DFT results

According to r²SCAN, Ba2NiOsO6 (Fm-3m, #225) has a m(Ni) of 1.71 μB, a m(Os) of 0.91 μB and a m(O) of 0.12 μB. In experiments on it, the ordered moment is 2.13 μB (for Ni, 5 K, neutron powder diffraction in 45 kOe) and the ordered moment is 0.97 μB (for Os, 5 K, neutron powder diffraction in 45 kOe).
At the r²SCAN level, a neutral fluorine vacancy defect in ZnAu2F8 (P2_1/c, #14) (site 4e at 0.44 0.7 0.28, F-rich) shows a ΔEf of 2.67 eV.
At the r2SCAN with HSE06 band edges level, substitutional lithium on the magnesium site in brannerite-type MgV2O6 (C2/m, #12) shows a number of singly occupied orbitals in the +3 charge state of 0.00, a number of singly occupied orbitals in the +2 charge state of 1, a number of singly occupied orbitals in the +1 charge state of 0.00 and a number of singly occupied orbitals in the -1 charge state of 0.00.
At the r2SCAN+rVV10 level, a (0001) slab of ε-GaSe (terminated by Se over Ga) shows an average surface energy of 0.13 J m⁻², a cleavage energy of 16.0 meV/Å² and a mean tensile surface stress averaged over in-plane directions of 0.1 N/m.
At the HSE level, substitutional zirconium on the silicon site complexed with substitutional carbon on the oxygen site in α-quartz SiO2 (P3_221, #154) (remark: C_O–Zr_Si(-2) has rearranged away from the named sites; shallow levels aren't counted) shows a q_min (most negative stable charge) of -2 e.
According to HSE, Br migration by the interstitial mechanism in GaN (wurtzite, charge +1) (remark: In r2SCAN a form with the displaced host atom further from the guest, or the host further rearranged, lies up to 0.2 eV below the lowest compact form; this method missed its lab check) has a migration barrier in the (0 0 1) plane of 1.29 eV.
According to r2SCAN+rVV10 with HSE06 band edges, an interstitial hydrogen atom in NaLi2CuBr4 (I-42m, #121) (in the growth that favours it most) has a formation energy at the VBM for charge state +1 of 0.91 eV, a formation energy at the VBM for charge state 0 of 1.90 eV and a formation energy at the VBM for charge state -1 of 3.68 eV.
According to r²SCAN, a (100) slab of YAu3Si2 (C2/m, #12) (terminated by Si over Au) has a workfunction of 4.23 eV.